| crystal | space group | case | measured | functional | remark | result |
|---|---|---|---|---|---|---|
| Ni$_2$InAuSn$_2$ | P-4m2 | - | - | BLYP | - | electronic DOS in a window of about ±0.2 eV centered on the Fermi energy 0.593 states/eV per atom |
| NbWGe$_2$Si$_2$ | P4mm | - | - | PBEsol+DMFT | - | maximum dynamically screened moment of a d shell in the paramagnetic state 0.057 μ_B; largest instantaneous d-electron local moment 1.716 μ_B; effective mass enhancement 1.039 |
| VZr$_2$Se$_2$S$_4$ | C2/m | - | - | rVV10 | - | bulk modulus B 39 GPa |
| Sr2SbSnBi | P21/m | - | - | rev-vdW-DF2 | doubtful: it includes the strain energy of another functional's geometry | formation enthalpy -0.60 eV per atom |
| BaIn$_2$Se$_4$ | I422 | - | - | rev-vdW-DF2 | - | effective mass of electrons 0.22 m₀ |
| ordered Mo$_{0.75}$W$_{0.25}$O$_3$ | P1 | - | - | BEEF-vdW | - | formation enthalpy -2.02 eV per atom |
| ordered Mo$_{0.5}$W$_{0.5}$Ge$_2$ | Cmmm | under an applied pressure of 9 GPa | - | DFT-HSE06 | - | softest optical mode frequency at q = 0 (negative if unstable) 140.5 cm-1 |
| ordered Mg$_{0.5}$Zn$_{0.5}$InF$_3$ | Fm-3m | - | - | DFT-HSE06 | - | computed E$_g$ (direct) 3.617 eV |
| CaRu2Sb2 | I4/mmm | - | - | revTPSS | - | volume per atom 21.3 A^3/atom |
| ordered SrAgP$_{0.5}$As$_{0.5}$ | P-6m2 | under an applied pressure of 4 GPa | - | DFT-PBEsol | without LO-TO splitting | maximum zone-center phonon frequency (no LO-TO splitting) 254 cm-1 |
| ordered Cs$_{0.5}$Na$_{0.5}$MgAs$_{0.5}$P$_{0.5}$ | Imm2 | - | - | DFT-PBEsol | - | volume per atom 27.4 A^3/atom |
| LaYCo | Immm | -0.8% uniaxial strain along [100] | - | r2SCAN+rVV10 | - | volume per atom 25.4 A^3/atom |
| TaPtAl | Imma | - | - | EAM (force field) | without LO-TO splitting | maximum zone-center phonon frequency (no LO-TO splitting) 414 cm-1 |
| ordered GeSe$_{0.5}$Te$_{0.5}$ | R3m | - | - | r2SCAN+rVV10 | - | volume per atom 26.8 A^3/atom |
| Mg$_3$AuZn$_2$ | P4/mmm | - | - | DFT (LDA) | - | electronic DOS in a window of about ±0.2 eV centered on the Fermi energy 0.299 states/eV per atom |
| Sc$_4$N$_2$SbTe | P-6m2 | - | - | DFT-PBEsol | - | C33 225.4 GPa; C44 74.05 GPa; polycrystalline Poisson's ratio ν (Hill average) 0.262; longitudinal acoustic velocity (polycrystalline average) 6.031 km s⁻¹; polycrystalline shear wave velocity 3.425 km s⁻¹; elastic Debye temperature θ$_D$ 445.3 K |
| NiGe | P213 | - | NiGe (Pnma): volume = 13.40 Å³/atom (diffraction) | DFT-PBEsol | - | volume per atom 12.6 A^3/atom |
| CaScCuTe$_3$ | P2$_1$/m | - | - | DFT-PBEsol | - | G$_{VRH}$ 18.68 GPa; polycrystalline Young's modulus (Hill) 49.01 GPa; polycrystalline Poisson's ratio ν (Hill average) 0.312; longitudinal acoustic velocity (polycrystalline average) 3.481 km s⁻¹; polycrystalline shear wave velocity 1.821 km s⁻¹; elastic Debye temperature θ$_D$ 204.5 K |
| ordered Rb$_{0.5}$Na$_{0.5}$AgSeTe$_2$ | C2 | - | - | DFT-r2SCAN | - | formation enthalpy -0.38 eV per atom |
| ordered LiNbSe$_{1.5}$S$_{0.5}$ | P3m1 | uniaxial [11-20] strain of -1.5% | - | DFT-HSE06 | - | computed band-gap energy 1.04 eV |
| AgCuO$_2$ | Pmmm | - | - | WC | - | formation enthalpy -0.38 eV per atom |
| MgCdZnO$_3$ | R3m | - | - | DFT-PBEsol | - | volume per atom 13.2 A^3/atom |
| CdIr$_2$Sn$_2$ | P-3m1 | +1% (0001) biaxial strain | - | HISS | - | computed band-gap energy 0.00 eV |
| CaSnP2O8 | C2/m | - | - | DFT-HSE06 | - | softest optical mode frequency at q = 0 (negative if unstable) 48.75 cm-1 |
| La$_6$Pb$_3$O$_2$ | I4/mmm | using the La$_6$Sn$_3$O$_2$ cell parameters | - | DFT-r2SCAN | - | softest optical mode frequency at q = 0 (negative if unstable) 37.07 cm-1 |
| ordered PtCdS$_{0.5}$Se$_{1.5}$ | R3m | - | - | DFT-r2SCAN | - | mass per unit volume 9.268 g/cm3; average nearest-neighbor distance ⟨d$_{NN}$⟩ 2.647 angstrom; unit cell dimension a 3.857 angstrom; lattice parameter c 36.87 angstrom; Pt-site bond length averaged over the 6 nearest neighbours 2.602 angstrom |
| Cd2Pb2SeTe3 | R3m | - | - | DFT-r2SCAN | - | volume per atom 39.1 A^3/atom |
| Li2CaMgBr4Cl2 | P1 | +2% uniaxial strain along [010] | - | DFT-r2SCAN | - | unit cell dimension a 6.692 angstrom; unit cell dimension b 6.938 angstrom; lattice parameter c 7.348 angstrom; mass per unit volume 3.117 g/cm3; average nearest-neighbor distance ⟨d$_{NN}$⟩ 2.565 angstrom; distance from calcium to the closest atom in its first coordination shell 2.706 angstrom |
| Ti$_3$InZn$_2$ | P4/mmm | - | - | DFT-r2SCAN | - | electronic DOS in a window of about ±0.2 eV centered on the Fermi energy 1.007 states/eV per atom; unscreened plasma energy averaged over polarisation directions 3.775 eV; basal-plane Drude plasma energy ħω_p 4.032 eV; ω$_p$ ∥ c 3.198 eV; ρ$_{0λ}$ averaged over transport directions 11.36 10⁻¹⁶ Ω m²; (ρλ)_ab 9.265 10⁻¹⁶ Ω m² |
| ordered Sc$_{0.25}$Ga$_{0.5}$Al$_{0.25}$N | P-42m | - | - | PET-OMat-S (machine-learned potential) | - | C44 100.3 GPa; polycrystalline Poisson's ratio ν (Hill average) 0.294; longitudinal acoustic velocity (polycrystalline average) 7.580 km s⁻¹; polycrystalline shear wave velocity 4.093 km s⁻¹; elastic Debye temperature θ$_D$ 590.8 K |
| YScAl$_2$N$_4$ | P2/m | - | - | DFT-PBEsol | - | volume per atom 10.5 A^3/atom |
| ZrNi$_2$Si$_2$ | I4/mmm | using the TaNi$_2$Si$_2$ cell parameters | - | PET-OMat-S (machine-learned potential) | - | softest optical mode frequency at q = 0 (negative if unstable) 189.1 cm-1 |